Formula  Space group  Case  Method  Remark  Result  lab value
orthorhombic PdFeP  Pnma  (101) surface  DFT (r2SCAN)  -  surface energy σ 1.26 J/m^2  -
WSe3  P2  -  r²SCAN+rVV10  -  calculated lowest direct bandgap 1.40 eV  -
triclinic SnHfBaTe₅  P1  -  DFT (r2SCAN)  -  formation energy -0.92 eV atom⁻¹  -
zinc-blende CoN  -  (110) surface  DFT (r2SCAN)  -  surface energy σ 1.50 J/m^2  -
monoclinic Co₄MnW₃B₄  Pm  -  DFT (r2SCAN)  -  net spin moment 0.00 μ_B/atom  -
tetragonal NiLu₂O₅  P4₂/mbc  -  r²SCAN+U  -  formation energy -2.67 eV atom⁻¹  -
monoclinic Bi₂TaTi  C2/m  -  r²SCAN+rVV10  -  calculated electronic band gap 0.00 eV  -
monoclinic SnAlNi₃  Pm  -  DFT (r2SCAN)  -  net spin moment 0.00 μ_B/atom  -
tetragonal Pt₂NiScLa₂C₄  P4/mmm  -  DFT (r2SCAN)  the magnetic order is undecided  net spin moment 0.06 μ_B/atom  -
orthorhombic ScSi  Pmmn  -  DFT (r2SCAN)  -  formation energy -0.76 eV atom⁻¹  -
triclinic VTi₂Li₂N₅  P1̄  -  DFT (r2SCAN)  -  formation energy -1.35 eV atom⁻¹  -
cubic Fe₄NbZr  F4̄3m  double counting: fixed, bands: pbesol, kelvin: 600  PBEsol+DMFT at 600 K with a fixed double counting, paramagnetic  -  calculated paramagnetic-phase band gap from dynamical mean-field theory 0.0 eV; m*/m_band (DMFT) 1.77; Sommerfeld coefficient γ per formula unit from DMFT 44.7 mJ/(mol K²); largest PM-state long-lived site magnetic moment along one axis calculated with DMFT 0.65 μB; largest unscreened (instantaneous) local moment along one axis within DMFT 1.92 μB  -
orthorhombic Al₃InO₆  Pna2₁  -  DFT (r2SCAN)  -  mass per unit volume 4.81 g/cm³; energy relative to the most stable decomposition products 44 meV per atom; cohesive energy of the solid 5.92 eV atom⁻¹  -
orthorhombic Co₃Cu₂O₄  Pca2₁  -  r²SCAN+U  -  calculated electronic band gap 0.65 eV  -
Ba8Ca4Ru4Sb13  P-1  -  DFT (r2SCAN)  -  cell volume per atom 32.8 Å^3/atom  -
hexagonal MnTl₃O₄  P6₃  -  r²SCAN+U+rVV10  -  cell volume per atom 19.1 Å^3/atom  -
MgTi2Te4  Fd-3m  -  r²SCAN+rVV10  -  formation energy -0.84 eV atom⁻¹  -
FePO4  Cmcm  -  r²SCAN+U  -  largest atom-resolved magnetic moment 3.98 μB; spontaneous magnetization 0.00 T; energy of the lowest non-ferromagnetic order relative to the ferromagnetic state -23 meV per magnetic atom  FePO4 (Pnma): ordered moment 4.15 μB (for Fe, at 2 K, by neutron diffraction, on a powder)
monoclinic MoMnLiO₄F  C2/c  -  DFT (r2SCAN)  -  mass per unit volume 3.68 g/cm³; energy relative to the most stable decomposition products 46 meV per atom; cohesive energy of the solid 5.20 eV atom⁻¹  -
monoclinic NbO₂  P2₁/c  -  r²SCAN+rVV10  -  mass per unit volume 5.94 g/cm³; cohesive energy of the solid 7.00 eV atom⁻¹  NbO2 (I41/a): density 5.9 g/cm³ (single crystal, 293 K); NbO2 (tetragonal, I41/a): cohesive energy 6.9272 eV per atom (0 K)
MgCo4NiSi2  P4/mmm  double counting: fixed, bands: pbesol, kelvin: 600  PBEsol+DMFT at 600 K with a fixed double counting, paramagnetic  -  calculated paramagnetic-phase band gap from dynamical mean-field theory 0.0 eV; m*/m_band (DMFT) 1.65; Sommerfeld coefficient γ per formula unit from DMFT 39.7 mJ/(mol K²); largest PM-state long-lived site magnetic moment along one axis calculated with DMFT 0.24 μB; largest unscreened (instantaneous) local moment along one axis within DMFT 1.36 μB  -
high-pressure rhombohedral KClO₃  -  -  DFT (r2SCAN)  -  mass per unit volume 2.51 g/cm³; energy relative to the most stable decomposition products 112 meV per atom; cohesive energy of the solid 2.93 eV atom⁻¹  KClO3 (monoclinic, P21/m): density 2.32 g/cm³
TaMnB2  Pnma  -  DFT (r2SCAN)  -  net spin moment 0.00 μ_B/atom  -
orthorhombic TaScB₄  Immm  -  DFT (r2SCAN)  -  net spin moment 0.00 μ_B/atom  -